Crystal	Symmetry	System	Functional	Remark	Result	experiment
trigonal Ga2AsSb	P3m1	-	GAM	-	volume 28.2 Å³/atom	-
tetragonal AgAlS2	P-4m2	at 1 gigapascals	hybrid DFT (HSE06)	-	volume 21.0 Å³/atom	AgAlS2 (P3m1) at ambient pressure: volume 18.14 Å³/atom (diffraction)
orthorhombic MgHgZnS3	Pmm2	-	DFT (PBEsol)	doubtful	mean electronic relative permittivity 6.430; mean lattice thermal conductivity at 300 K 2.884 W/(m K); mean lattice thermal conductivity at 300 K with a single isotope of each element 2.962 W/(m K); long-wavelength refractive index (mean over directions) 2.536	-
ScZr3	P-6m2	-	hybrid DFT (HSE06)	-	bulk modulus 85 GPa	-
monoclinic Si5GeP6	Cm	-	r²SCAN+D3(BJ)	-	density 2.695 g/cm³; mean distance to the nearest neighbour 2.264 Å; lattice constant a 6.123 Å; lattice constant b 10.61 Å; lattice constant c 7.839 Å; β of the conventional cell 105.1 °	-
trigonal HfZrTiSe6	P312	at 2 gigapascals	HSE06+D3(BJ)	-	volume 21.7 Å³/atom	-
tetragonal Ba2MgSe2Cl2	I4/mmm	-	DD-RSH-CAM	-	calculated smallest direct gap 4.379 eV	-
8H-SiC	P63mc	under uniaxial strain of -1.5% in the [0001] direction	DD-r²SCANH	-	calculated smallest direct gap 4.184 eV	unstrained SiC (3C, F-43m): smallest direct gap 5.8 eV (X5v-X1c critical point transition, assigned with band calculation, reflectivity)
hexagonal HfPdGe	P-6m2	-	PET-OMat-S (machine-learned potential)	-	shear modulus (Hill average) 66.82 GPa; Young's modulus (Hill average) 173.1 GPa; elastic constant C11 261.5 GPa; elastic constant C12 121.4 GPa; elastic constant C13 82.10 GPa; elastic constant C33 197.7 GPa	-
monoclinic Cu2CdGeS2Te2	C2	-	SOGGA	-	formation energy -0.24 eV/atom	-
tetragonal Ti2ZnSn	I-4m2	-	rSCAN	-	density of states within about 0.2 eV of the Fermi level 0.645 states/eV per atom; mean Fermi velocity 2.138 10⁵ m/s	-
rhombohedral In2SnS	R-3m	-	PET-MAD-S 1.6 (machine-learned potential)	-	elastic constant C44 18.56 GPa; Poisson's ratio (Hill average) 0.397; longitudinal speed of sound in a polycrystal 3.044 km/s; transverse speed of sound in a polycrystal 1.257 km/s; elastic Debye temperature 144.2 K	-
InAlGa2S6	Cm	-	MACE-MPA-0+D3(BJ) (machine-learned potential)	-	lowest optical phonon at the zone centre (negative if imaginary) 61.54 cm⁻¹	-
WPt	Pmma	-	HSEsol+SOC	-	calculated band gap 0.00 eV	-
monoclinic MgGeO3	C2/m	-	DFT (r2SCAN)	-	electron effective mass 0.36 m_e	-
orthorhombic InGaPAs	Pmm2	under uniaxial strain of -3.6% in the [001] direction	vdW-DF-C09	-	energy relative to the unstrained cell 5.971 meV/atom; uniaxial stress, positive in tension -2.097 GPa	-
LaCoO3	Imma	on the lattice of LaAlO3	DFT (PBEsol)	-	density of states within about 0.2 eV of the Fermi level 0.740 states/eV per atom; spin polarisation near the Fermi level -62.80 %; largest spin moment on one atom 0.987 μB	-
triclinic Au2HPS4	P1	-	r²SCAN+D3(BJ)	without LO-TO splitting	highest zone-center phonon 2577 cm-1	-
MgZn2SeTe2	P3m1	-	DFT (r2SCAN)	-	hole mass (harmonic mean over directions) 0.321 m_e	-
tetragonal Ni5CuAl4	P4/mmm	-	DFT (PBEsol)	-	bulk modulus 178 GPa	-
MgTe	F-43m	on the lattice of MnTe	hybrid DFT (HSE06)	-	calculated smallest direct gap 3.372 eV	unstrained MgTe (F-43m): band gap 3.5 eV (quoted in the Experimental column of Table 1)
trigonal BaCaOsO6	P3	-	DFT (r2SCAN)	doubtful: two programs disagree under PBEsol	mean electronic relative permittivity 6.099; long-wavelength refractive index (mean over directions) 2.470	-
cubic TiMnRhSi	F-43m	-	HSEsol	-	calculated band gap 1.28 eV	-
tetragonal BaSrLa4Zn2O10	I422	-	DFT (PBEsol)	-	longitudinal speed of sound in a polycrystal 5.291 km/s; transverse speed of sound in a polycrystal 2.854 km/s; elastic Debye temperature 387.1 K	-
monoclinic Zr6Al3CN2	C2/m	-	WC	-	density of states within about 0.4 eV of the Fermi level 0.377 states/eV per atom	-
orthorhombic NiMgGa	Amm2	-	PET-OMat-S (machine-learned potential)	-	volume 16.7 Å³/atom	-
Ag4C2S3O3	Pm	-	BEEF-vdW	doubtful: it relaxed to a cell whose proportions differ from the given one's by over 8%	formation energy -0.41 eV/atom	-
Y3SbTe2	P-3m1	on the lattice of In3SbTe2	DFT (LDA)	-	density of states within about 0.2 eV of the Fermi level 0.467 states/eV per atom	-
M'-YTaO4	P2/c	biaxial ε_∥ = -1%, (100) plane	DFT (PBEsol)	-	static dielectric constant 16.1	-
orthorhombic CoGe2	Cmce	biaxial ε_∥ = -1.5%, (001) plane	PET-OMat-S (machine-learned potential)	without LO-TO splitting	highest zone-center phonon 285 cm-1	-
rhombohedral Tl2SrPbBr6	R3	-	BEEF-vdW	-	highest zone-centre vibration of the computed cell 136.9 cm⁻¹; energy of mixing from TlPbBr3 and TlSrBr3 in the R3c structure 3.596 meV/atom	-
rhombohedral Mg3GeN3	R-3	-	DFT (r2SCAN)	-	electron effective mass 1.02 m_e	-